HSE06 with spin-orbit coupling run on rock salt PbSe, lattice parameters and atomic positions from r2SCAN+rVV10 finished: theoretical least direct gap = 0.15 eV [measured: smallest direct gap 0.29 eV (rocksalt, 300 K)]
HSE06 run on CsB3O5 (P212121), on the r2SCAN structure finished: theoretical least direct gap = 7.25 eV [measured: optical gap 7.42 eV (absorption edge)]
HSE06+D3 run on Tl2Te3 (#9) finished: theoretical least direct gap = 1.05 eV [measured: Tl2Te3 (C2/c): band gap 0.7 eV]
r2SCAN+rVV10, corrected for spin-orbit coupling run on double perovskite Ba2YTaO6 (#225) finished: theoretical least direct gap = 3.93 eV [measured: band gap 4.6 eV (powder, diffuse reflectance)]
LAK run on SbTeI (#12) finished: theoretical least direct gap = 1.34 eV
PBE0 run on monoclinic NiP2, single point on the r2SCAN geometry finished: theoretical least direct gap = 2.10 eV [measured: optical gap 0.73 eV (300 K, direct)]
B3LYP run on cubanite (CuFe2S3) finished: theoretical least direct gap = 2.23 eV
HSEsol run on anatase (TiO2) finished: theoretical least direct gap = 4.02 eV [measured: smallest direct gap 3.5 eV (anatase)]